DFT results

HfTiC (Pmn21) was studied in PET-OMat-S (machine-learned potential), where its B_0 equals 168 GPa.
Hf₂S (P6₃/mmc, No. 194) (under biaxial strain of +1.5% in the (0001) plane, other dimensions fixed) was studied in DFT (PBEsol) (remark: without LO-TO splitting), where its highest Γ-point phonon frequency equals 312 1/cm.
Within r2SCAN+D4, Zn2AgInTe4 (I-42m) is found to have a cell volume per atom of 30.8 Å^3/atom.
Hf2N2Se (P63/mmc) (+1.5% biaxial strain in the (0001) plane, other dimensions held) was studied in r2SCAN meta-GGA, where its frequency of the lowest Γ-point optical mode (negative values denote imaginary frequencies) equals 48.38 1/cm.
Within DFT (PBEsol), SrZn₂AlGe (I4mm, No. 107) is found to have a frequency of the lowest Γ-point optical mode (negative values denote imaginary frequencies) of 70.24 1/cm, an ab-plane electron-phonon resistivity at 300 K of 13.20 μΩ-cm, a c-axis ρ_e-ph at 300 K of 31.74 μΩ-cm, an electron-phonon coupling strength λ of 0.292 and an electron MFP at 300 K of 13.23 nm.
HfZrPtS₆ (P3m1, No. 156) (biaxial ε_∥ = +2.25%, (0001) plane) was studied in rVV10, where its calculated band-gap energy equals 0.60 eV.
In experiments on unstrained ScCuO2 (R-3m), the volume is 12.75 Å³/atom (diffraction). delafossite ScCuO2 (R-3m) (-3.6% uniaxial strain along [0001]) was studied in DFT (PBEsol), where its cell volume per atom equals 12.5 Å^3/atom.
Within DFT (PBEsol), AgTeS (P1, No. 1) is found to have a reciprocal of the direction-averaged inverse hole effective mass of 0.785 m_0, a Voigt–Reuss–Hill shear modulus of 11.93 GPa, a Hill-averaged Young's modulus of 32.19 GPa, a highest zone-center phonon frequency of the computed cell of 482.8 1/cm, a Poisson's ratio (Voigt–Reuss–Hill average) of 0.349 and a longitudinal wave velocity of the polycrystalline aggregate of 2.940 km/s.
Within DFT (PBEsol), Hf₄RhCu (P4/mmm, No. 123) (constrained to the Hf₄RhAu lattice) is found to have an intrinsic resistivity at 300 K of 27.5 μΩ-cm.
Within DFT (PBEsol), Sn₇Si₃C₄ (R3m, No. 160) is found to have an average DOS within approximately ±0.4 eV of the Fermi level of 0.342 states/eV per atom.
When SnS (orthorhombic, Pnma) is measured, the density is 5.08 g/cm³. Within r2SCAN+rVV10, SnS (P6₃mc, No. 186) is found to have a density of 4.773 g/cm^3, a mean nearest-neighbour distance of 2.607 Å, a cell length a of 3.910 Å, a cell parameter along the c axis of 15.84 Å and a mean distance d_avg of the 3 nearest atoms from the S site of 2.607 Å.
Within r2SCAN meta-GGA, TaRuFeZn (F4̄3m, No. 216) is found to have a net magnetic moment μ of 0.24 μ_B/atom.